First-principles data

[PBE+D3(BJ)] Bi2SSeTe (space group R3m): bulk modulus = 39 GPa
[SevenNet-l3i5 (machine-learned potential)] rocksalt PbTe: bulk modulus = 39 GPa; vs measured: bulk modulus = 41.1 GPa (single crystal, 303.2 K, from single-crystal elastic constants)
[GFN1-xTB (tight binding)] HfGeSi4N8 (space group #82) (remark: doubtful: the cell is unstable against strain in DFT): bulk modulus = 172 GPa
[PET-OMat-S (machine-learned potential)] K4Na2Al2AsP3 (space group #8): bulk modulus = 23 GPa
[PBE] Li8Se3S (space group Pm-3m): bulk modulus = 35 GPa
[SevenNet-l3i5 (machine-learned potential)] WMoSi4 (space group #65): bulk modulus = 214 GPa
[PBE] Sr3GaN3 (space group P63/m): bulk modulus = 61 GPa
[PBEsol] Li8SeS3 (space group #221): bulk modulus = 40 GPa
[SevenNet-l3i5 (machine-learned potential)] MgCd2Zn3O6 (space group #8): bulk modulus = 113 GPa
[PET-MAD-S 1.6 (machine-learned potential)] Li4BrCl3 (space group #221): bulk modulus = 34 GPa
[SevenNet-0 (machine-learned potential)] TlBiF4 (space group #113): bulk modulus = 32 GPa
[PET-MAD-S 1.6 (machine-learned potential)] Hf2TaTiSi8 (space group #6): bulk modulus = 137 GPa
[PET-OMat-S (machine-learned potential)] Hg4SeTe2S (space group #6): bulk modulus = 37 GPa
[PBEsol] NaCoF4 (space group #65) (remark: doubtful): bulk modulus = 54 GPa
[PBE] Ge3SnSi2N8 (space group Pm): bulk modulus = 175 GPa
[PBE] MgZnSi2O6 (space group R3): bulk modulus = 184 GPa
[PBE] AgInTe2 (space group #115): bulk modulus = 38 GPa; vs measured: AgInTe2 (I-42d): bulk modulus = 34.01 GPa (powder)
[PET-MAD-S 1.6 (machine-learned potential)] ScAl2Ga3As6 (space group #157): bulk modulus = 65 GPa
[SevenNet-0 (machine-learned potential)] Ni2AuInBi (space group #156): bulk modulus = 95 GPa
[GFN1-xTB (tight binding)] Al5GaP3As3 (space group P31m): bulk modulus = 68 GPa
[Stillinger-Weber (force field)] Zn4S3Te (space group #38): bulk modulus = 88 GPa
[PET-OMat-S (machine-learned potential)] Mn (space group #225): bulk modulus = 75 GPa; vs measured: Mn (α, I-43m): bulk modulus = 120 GPa
[LDA] zinc-blende CdS (space group F-43m): bulk modulus = 68 GPa; vs measured: CdS (wurtzite, P63mc): bulk modulus = 62.7 GPa
[GFN1-xTB (tight binding)] In2Ga5P5As2 (space group #160): bulk modulus = 68 GPa
[PBE] Hg2ZnTe3 (space group #44): bulk modulus = 37 GPa
[PET-MAD-S 1.6 (machine-learned potential)] SnGeSTe (space group #160) (remark: doubtful: it relaxed to a cell whose proportions differ from the given one's by over 8%): bulk modulus = 26 GPa
[PET-OMat-S (machine-learned potential)] TaNbN2 (space group #187): bulk modulus = 338 GPa
[Stillinger-Weber (force field)] CdHgZn2Se2S2 (space group #6): bulk modulus = 69 GPa
[PBE] AuCuSn2 (space group #164): bulk modulus = 76 GPa
[Stillinger-Weber (force field)] Cd2SSe (space group #115): bulk modulus = 57 GPa
[r2SCAN] W: bulk modulus = 323 GPa; vs measured: bulk modulus = 310 GPa (bcc)
[MACE-MPA-0 (machine-learned potential)] TaSi (space group #225): bulk modulus = 114 GPa